Task: estimate the hybrid DFT (HSE06) result for the (001) surface of tetragonal Hf<sub>4</sub>TaN<sub>4</sub> [I4/m, tetragonal] (6.8 Å slab).
Answer: work function φ 3.01 eV

Q: What does DFT-LDA give for the (010) surface of orthorhombic Ca<sub>2</sub>CdAs<sub>2</sub> [Cmc2<sub>1</sub>, orthorhombic] (16.2 Å slab)?
A: The ionisation energy is 3.38 eV.

Q: What does hybrid DFT (HSE06) give for the (110) surface of Heusler TiRu<sub>2</sub>Si (10.5 Å slab)?
A: The computed electronic band gap is 0.00 eV.
Experiment gives bulk TiRu2Si (Fm-3m) a band gap of 0.24 eV (polycrystal).

Q: What does DFT-LDA give for the (100) surface of orthorhombic Ca<sub>2</sub>Ir<sub>2</sub>Ni [Immm, orthorhombic] (8.7 Å slab)?
A: The work function φ is 2.87 eV.

Q: What does MACE-MPA-0+D3(BJ) (machine-learned potential) give for rhombohedral SnLaBiPbO<sub>6</sub> [R3, rhombohedral] (remark: doubtful: the cell and its end members may not have kept one structure)?
A: The mixing enthalpy with respect to R3 SnBi<sub>2</sub>PbO<sub>6</sub> and R3 SnLa<sub>2</sub>PbO<sub>6</sub> is 5.123 meV per atom.

Task: estimate the MACE-MPA-0 (machine-learned potential) result for monoclinic CaSn<sub>2</sub>Ge<sub>2</sub>O<sub>9</sub> [C2, monoclinic].
Answer: highest Γ-point phonon frequency of the simulation cell 798.4 cm⁻¹ and mixing enthalpy with respect to C2 CaGe<sub>4</sub>O<sub>9</sub> and C2 CaSn<sub>4</sub>O<sub>9</sub> 39.68 meV per atom

Task: estimate the DFT (r2SCAN) result for tetragonal ordered CaGa<sub>2.5</sub>Al<sub>1.5</sub> [P-4m2, tetragonal].
Answer: lattice parameter a 4.333 angstrom and unit-cell parameter c 10.79 angstrom

Task: estimate the DFT (PBEsol) result for the (100) surface of tetragonal VPd [P4/nmm, tetragonal] (9.2 Å slab).
Answer: near-Fermi-level density of states (DOS, window half-width ≈ 0.2 eV) 1.125 states/eV per atom, spin polarisation near the Fermi level 2.64 % and maximum site-projected spin moment 1.135 Bohr magnetons

Q: What does HSEsol give for the (110) surface of tetragonal Ti<sub>2</sub>MoAu [P4/mmm, tetragonal] (6.8 Å slab) (remark: doubtful: it includes the strain energy of another functional's geometry)?
A: The surface energy per unit area is 2.29 J/m2.

Task: estimate the r2SCAN+D3(BJ) result for niobium incorporated on the tin sublattice (Nb<sub>Sn</sub>) in monoclinic ZrTi<sub>2</sub>SnS<sub>8</sub> [P2/m, monoclinic] (substituted fraction x = 1/4).
Answer: substitution energy -2.20 eV

Task: estimate the DFT (r2SCAN) result for the neutral nitrogen interstitial (N<sub>i</sub>) in tetragonal Co<sub>2</sub>PtNi [P4/mmm, tetragonal] (32 atoms/cell).
Answer: max. displacement of host atoms 0.126 angstrom

Task: estimate the rev-vdW-DF2 result for tetragonal Ir<sub>4</sub>CuAl<sub>5</sub> [P4/mmm, tetragonal].
Answer: near-Fermi-level density of states (DOS, window half-width ≈ 0.2 eV) 0.200 states/eV per atom